DFT results

vacancy-ordered double perovskite PtRb2Cl6 / GGA-PBEsol / total (electronic + ionic) dielectric constant 6.4
RuAsP (Pmn2_1, #31), -2.25% uniaxial strain along [001] / GW (G0W0 from PBE) / theoretical VBM–CBM gap 0.87 eV; vs experiment: unstrained RuAsP (phase not stated): optical gap = 0.8 eV (298 K, approximate, sintered powder, diffuse reflectance)
CsKCl2 (R-3m), +1% biaxial strain in the (0001) plane / GGA-PBEsol / total (electronic + ionic) dielectric constant 5.8
cubic Ag2O (Pn-3m) / GGA-PBEsol / cell volume per atom 17.3 A^3/atom; vs experiment: volume = 17.50 Å³/atom (diffraction)
potassium iron oxide K4FeO3 (C2/m, #12) / r²SCAN / largest local spin magnetic moment μ_spin 3.540 μ_B
niobium tungsten molybdenum selenide NbW2MoSe8 (Pmm2, #25), -3% uniaxial strain along [001] / PBE+D3(BJ) / elastic strain energy 10.49 meV per atom / σ_uniaxial (tensile > 0) -5.653 GPa
HfZrS4 (P-3m1), -1.6% uniaxial strain along [1-100] / GW (G0W0 from PBE) / theoretical min. direct gap 2.343 eV
hafnium selenide HfSe2, nanosheet / HSE06 / theoretical VBM–CBM gap 1.18 eV
strontium calcium titanium oxide Sr2CaTi3O9 (P4/mmm, #123) / rigid-ion Morse (force field) / cell volume per atom 11.8 A^3/atom
Na3As (P63/mmc), on the lattice of Na3Sb / PBEsol+D4 / lowest ω_opt(Γ) (< 0 if imaginary) 50.68 cm^-1
rubidium cadmium bromide RbCdBr3 (Pm-3m, #221) / GGA-PBEsol (remark: doubtful) / one-third of the trace of the high-frequency dielectric tensor 4.391 / static refractive index n(0) averaged over directions 2.095
platinum palladium silicide PtPdSi (F-43m, #216) / GGA-PBE (remark: without LO-TO splitting) / maximum zone-center phonon frequency (no LO-TO splitting) 314 cm^-1
Li2SrSiO4 (P3121) / GGA-PBEsol / lattice parameter a 5.012 Å / c lattice constant 12.42 Å / density 3.569 g/cm^3 / avg. NN distance rNN 1.833 Å; vs experiment: a = 5.023, c = 12.457 Å
rhombohedral TiBaO3, +1.5% biaxial strain in the (0001) plane / rigid-ion Morse (force field) (remark: doubtful) / elastic strain energy 6.523 meV per atom / direction-averaged in-plane stress σip (positive for tension) 5.295 GPa
Mg7La (P4/mmm), +2% biaxial strain in the (001) plane / PBE+SOC (remark: doubtful: it includes the strain energy of another functional's geometry) / elastic strain energy 0.894 meV per atom
sodium silver chloride NaAgCl2 (P4/mmm, #123), +0.8% biaxial strain in the (110) plane / GGA-PBEsol / εzz (z normal to the (110) plane) -0.640 %